First-principles data

r2SCAN gives Ba2 Br1 O3 Tl1 in P4/nmm, no. 129 an E_form of -2.1 eV atom⁻¹.
r2SCAN gives CGeSi4 in P3m1 a calculated band gap of 0.0 eV.
PBEsol predicts that ordered Sc0.5Al0.5N in R-3m, no. 166 (biaxially strained by +1% in the (0001) plane) has an E(ε) − E(0) of 3.221 meV/atom and an average in-plane stress (tensile positive) of 5.448 GPa.
PBEsol gives Cd2 S3 Te1 Zn2 in Amm2, no. 38 (at a pressure of 4 GPa) a calculated smallest direct gap of 0.214 eV.
PBEsol predicts that Cs1 Ir3 Rb2 S6 in Cm, no. 8 (biaxially strained by -2% in the (001) plane) has a lowest optical phonon frequency at Γ (imaginary shown as negative) of 70.75 cm⁻¹.
LDA predicts that Ge1 Ti3 in Pm-3m, no. 221 has a calculated band gap of 0.0 eV.
HSE06+D3(BJ) predicts that 3R-NbS2 in R3m, no. 160 (under +0.75% shear between [11-20] and [1-100]) has a lowest optical phonon frequency at Γ (imaginary shown as negative) of 237.3 cm⁻¹.
Measurements on unstrained ZrIrSb (F-43m) find a smallest direct gap of 1.9 eV (powder, diffuse reflectance). HSE03 gives ZrIrSb in F-43m (-2.4% biaxial strain in the (001) plane) a calculated smallest direct gap of 2.339 eV.
When unstrained FeCo2Ga (Fm-3m) is measured, the saturation moment per atom is 1.26 μB. HSE06 gives FeCo2Ga in Fm-3m (-1.5% uniaxial strain along [111]) a magnetic moment per atom of 1.5 μB per atom.
PBEsol gives Ca2 Cd3 O6 Sr1 in C2/m, no. 12 (remark: doubtful) a harmonic average of the effective mass of holes over crystal directions of 0.962 m₀.
HSE06 gives P2 Ti1 Y1 in R-3m, no. 166 (remark: without LO-TO splitting) a top zone-centre optical mode of 359 cm⁻¹.
PET-OMat-S (machine-learned potential) predicts that Y2Rh2Cu in Immm (remark: without LO-TO splitting) has a top zone-centre optical mode of 213 cm⁻¹.